DFT results

According to strained cells' stresses (r²SCAN), SiTeS [Pbcm, no. 57] (temperature: 600, bands: hse06, carriers: electrons, doping: 19) has a longitudinal modulus, as AMSET was given it of 17 GPa.
At the MPB, on r²SCAN with the gap of HSE06 level, CuAlSiSe4 [I-4, no. 82] shows a least pitch of two waveguides at 1550 nm of 1596 nm.
According to r2SCAN, Zn2SnSe4 [I-42m] has a net magnetic moment of 0.0 μB/atom.
In the lab, InGaO3 (P63/mmc) shows a volume of 11.42 Å³/atom (diffraction). According to r²SCANh, hexagonal InGaO3 has a volume of 11 Å³/atom.
According to phonons alone in r²SCAN, at 300 K, Sc2ZnGa5 [Pbam] has a mean free path of electrons at 300 K in r2SCAN, with any correction for spin-orbit coupling of 12.8 nm and a phonon-limited resistivity at 300 K in r2SCAN, with any correction for spin-orbit coupling of 11.56 μΩ cm.
At the PBEsol level, calcium monoaluminate [P2_1/c, no. 14] shows a net magnetic moment of 0.0 μB/atom.
According to r2SCAN, Mg2PbN [P-3m1, no. 164] (remark: the magnetic order is undecided) has a largest atomic moment of 0.04 μB, a magnetisation of 0.03 T and a size of the spin polarisation at Fermi level of 30 %.
According to r2SCAN, BiZr4Te3 [Pmmn] has a volume of 27 Å³/atom.
In the lab, Ca2Si (Pnma) shows a refractive index of 3.53 (film, transmission and reflection spectra). At the an independent-particle absorption spectrum (r²SCAN, shifted to HSE06's gap) level, orthorhombic dicalcium silicide [Pnma, no. 62] (gap: HSE06, wavelength: 589, thickness: 500) shows a theoretical height of the onset of absorption above the band gap of 0.40 eV, a refractive index at 589 nm of 4.56 and a birefringence at 589 nm of 1.073.
At the Ziman's formula (on r²SCAN's electron-phonon coupling, with PBEsol's spin-orbit correction) level, Hf4TiC5 [R-3m, no. 166] (spin-orbit: if heavy) shows a rise of the phonon-limited resistivity with temperature at 300 K in r2SCAN, with any correction for spin-orbit coupling of 0.506 % per K.
According to r²SCAN+U, CuZn2V2O8 [P-1, no. 2] has a formation energy of -1.9 eV/atom.
According to anisotropic Eliashberg theory in r²SCAN, BaCuGa [P2_13, no. 198] has a superconducting temperature by anisotropic Eliashberg theory in r2SCAN, with any correction for spin-orbit coupling of 0.0 K.